Task: estimate the r2SCAN result for Ba$_2$Ag$_2$Te$_3$ (R$\bar{3}$m).
Answer: volume 34.9 Å³/atom

Task: estimate the r2SCAN+rVV10 result for Bi2GeSe5 (Pnma).
Answer: volume 26.9 Å³/atom

Task: estimate the r2SCAN result for Y$_2$CoTi$_2$N$_5$ (Immm).
Answer: volume 11.9 Å³/atom

Q: What does r2SCAN give for ZnBeSi2N4 (I-4)?
A: The volume is 9.3 Å³/atom.

Task: estimate the r2SCAN result for ScRuMoO$_6$ (P$\bar{4}$2$_1$m).
Answer: volume 11.2 Å³/atom

Task: estimate the r2SCAN result for HfCuAg$_2$ (P4/nmm).
Answer: volume 17.1 Å³/atom

Q: What does r2SCAN give for Zr$_2$Zn$_2$Sn (P6$_3$/mmc)?
A: The volume is 20.8 Å³/atom.

Task: estimate the r2SCAN result for ordered In$_{2.5}$Al$_{0.5}$O$_2$ (P$\bar{3}$m1).
Answer: volume 16.5 Å³/atom

Q: What does r2SCAN+rVV10 give for FeScAlCrTe$_6$ (Cm)?
A: The volume is 29.2 Å³/atom.

Task: estimate the r2SCAN result for CuScO (P$\bar{1}$) (spin polarization neglected).
Answer: volume 13.0 Å³/atom

Q: What does r2SCAN+rVV10 give for Pd5Te4 (C2)?
A: The volume is 22.8 Å³/atom.

Task: estimate the r2SCAN+rVV10 result for MnRh (Pm$\bar{3}$m).
Answer: volume 13.7 Å³/atom
When it is measured, the volume is 14.10 Å³/atom (diffraction).

Q: What does r2SCAN give for Sr$_2$In$_3$N$_2$ (I4/mmm)?
A: The volume is 24.2 Å³/atom.

Task: estimate the r2SCAN result for MgScTi$_3$V$_3$N$_8$ (R$\bar{3}$m).
Answer: volume 9.5 Å³/atom

Q: What does r2SCAN+rVV10 give for Mn$_3$Al$_2$SiO$_{10}$(OH)$_2$ (P2/m)?
A: The volume is 8.0 Å³/atom.

Task: estimate the r2SCAN result for Mn$_3$ReO$_8$ (P$\bar{3}$m1).
Answer: volume 10.3 Å³/atom

Q: What does r2SCAN give for ordered Mg$_{0.5}$Zn$_{0.5}$MoN$_2$ (R3m)?
A: The volume is 10.2 Å³/atom.

Q: What does r2SCAN+rVV10 give for FeCrTe5 (P21/c)?
A: The volume is 24.7 Å³/atom.

Task: estimate the r2SCAN+rVV10 result for Y$_2$Zn$_2$TaN$_5$ (C2).
Answer: volume 11.8 Å³/atom

Q: What does r2SCAN give for MgVCr$_2$C$_2$ (P6$_3$/mmc)?
A: The volume is 11.5 Å³/atom.

Task: estimate the r2SCAN result for Hf$_2$V$_5$Ni$_3$ (P2$_1$/m).
Answer: volume 14.1 Å³/atom

Task: estimate the r2SCAN result for CdBe2O3 (Cmc21).
Answer: volume 9.0 Å³/atom

Q: What does r2SCAN+rVV10 give for IrI2Br2 (P-1, no. 2)?
A: The volume is 31.4 Å³/atom.

Q: What does r2SCAN give for TiGe$_5$ (P2$_1$/m)?
A: The volume is 20.3 Å³/atom.

Q: What does r2SCAN give for Pt$_3$RhO$_5$ (P4$_2$/mmc)?
A: The volume is 11.6 Å³/atom.

Task: estimate the r2SCAN result for CrNiSi2 (R3).
Answer: volume 11.6 Å³/atom

Task: estimate the r2SCAN+U+rVV10 result for Fe3SI4 (P1).
Answer: volume 34.4 Å³/atom

Q: What does r2SCAN+U give for KVO(PO$_4$) (P4/n)?
A: The volume is 15.3 Å³/atom.
Measurements on KVO(PO4) (Pna21) find a volume of 13.35 Å³/atom (diffraction).

Q: What does r2SCAN give for Ba$_2$Sr$_2$BeO$_5$ (Immm)?
A: The volume is 16.4 Å³/atom.

Q: What does r2SCAN+rVV10 give for Cr$_4$Sb$_2$P$_3$ (Pm)?
A: The volume is 17.0 Å³/atom.

Q: What does r2SCAN give for ordered Zr$_{0.25}$Ti$_{0.75}$MnFe (R3m)?
A: The volume is 14.1 Å³/atom.

Task: estimate the r2SCAN result for SrSnC (Cmcm).
Answer: volume 25.1 Å³/atom